Calculated properties

When Ta<sub>4</sub>VN<sub>5</sub> in P-6m2, #187 is calculated with DFT-PBEsol, the average volume per atom is 10 Å^3/atom.
We ran Stillinger-Weber (force field) on ordered CdSe<sub>0.25</sub>Te<sub>0.75</sub> in Pmm2, #25 (-4.5% equibiaxial strain in (100)) and found that its average volume per atom is 31 Å^3/atom.
When ordered ZnSe<sub>0.4</sub>Te<sub>0.6</sub> in I-4m2, #119 (uniaxial strain ∥ [001]: +1.5%) is calculated with PET-OMat-S+D3(BJ) (machine-learned potential), the average volume per atom is 26 Å^3/atom.
We ran PBE+U on Eu2Cu12Zn3Ga2 in R-3m and found that its average volume per atom is 15 Å^3/atom.
We ran DFT-PBE on Zn<sub>4</sub>CBr<sub>4</sub> in I4/mmm, #139 and found that its average volume per atom is 19 Å^3/atom.
We ran DFT-PBEsol on In<sub>4</sub>NSb<sub>3</sub> in P-4m2, #115 and found that its average volume per atom is 29 Å^3/atom.
We ran DFT (LDA) on SiC in P-6m2 and found that its average volume per atom is 11 Å^3/atom. Experiment gives SiC (R3m) a volume of 10.36 Å³/atom (diffraction).
When Nb3TiO8 in P-43m is calculated with MACE-MPA-0 (machine-learned potential), the average volume per atom is 11 Å^3/atom.